Calculated properties

hexagonal molybdenum phosphide, (11-20) surface plane, t_film = 4.9 Å; PET-MAD-S 1.6 (machine-learned potential); surface energy: 2.36 J m⁻²
monoclinic MgZnCd4Te6 [Cm, No. 8]; HSE06@PBE; calculated electronic band gap: 1.79 eV
monoclinic Hf4ZrC5 [C2/m, No. 12]; DFT (r2SCAN); density of states within about 0.4 eV of the Fermi energy: 0.127 states/eV per atom
rhombohedral gallium(III) sulfide [R-3, No. 148], (11-20) surface plane, t_film = 9.3 Å; DFT (r2SCAN) (remark: doubtful: the cells may differ in a second way, such as a distortion that only some of them made, so their differences needn't come from the stated change); ⟨dNN⟩: 2.278 Å; slab thickness between the outermost nuclei: 8.907 Å; minimum nearest-neighbour distance: 2.199 Å
rhombohedral CoPd [R-3m, No. 166], (11-20) surface plane, t_film = 6.7 Å; DFT (PBE); density of states within about 0.2 eV of the Fermi energy: 1.365 states/eV per atom; spin polarisation near the Fermi level: -66.42 %; maximum local spin moment: 2.075 μB
orthorhombic AlB2N3 [Cmc21, No. 36], V(Al)^0, 48 atoms/cell; DFT-LDA; net spin magnetic moment per cell: 0.985 μB; maximum local spin moment: 0.326 μB
WSTe [R3m], sheet, 1 layer; DFT-LDA; calculated Eg (direct): 1.653 eV
CoNi2Si6 [P-3m1], (10-10) surface, 13.2 Å film; DFT-LDA (remark: doubtful: it includes the strain energy of another functional's geometry); surface energy: 1.96 J m⁻²
rhombohedral cadmium chloride [R-3m, No. 166], freestanding sheet, 2 layers thick; r²SCAN+D3(BJ); ionization potential (IP): 8.38 eV
monoclinic Ni3Sn4 [C2/m, No. 12], (001) surface plane, t_film = 10.2 Å; DFT (PBE); ⟨dNN⟩: 2.567 Å; slab thickness between the outermost nuclei: 8.258 Å; minimum nearest-neighbour distance: 2.492 Å
TaNbP2 [Imm2], neutral P interstitial, 32-atom cell, from the pure elements; DFT (PBEsol); E_f: 3.24 eV
rhombohedral RbGdS2 [R-3m, No. 166]; PET-OMat-S+D3(BJ) (machine-learned potential); V/N: 27.2 Å3/atom [experimental value: volume 27.92 Å³/atom (293 K, diffraction)]
rhombohedral WMo3 [R-3m, No. 166], (0001) surface plane, t_film = 3.7 Å; DFT (PBE); surface energy: 3.10 J m⁻²
tetragonal Ni2TlS2 [I4/mmm, No. 139]; DFT-LDA; V/N: 16.7 Å3/atom [experimental value: volume 18.36 Å³/atom (diffraction)]
bcc tantalum, (110) surface plane, t_film = 20.9 Å; DFT (PBEsol); surface energy: 2.62 J m⁻² [experimental value: Ta (Im-3m): mean surface energy 2.5 J/m² (at the melting point)]
hexagonal molybdenum mononitride [P63/mmc, No. 194], V(N)^0, 32-atom supercell, Mo-rich conditions; DFT (r2SCAN); E_f: 0.57 eV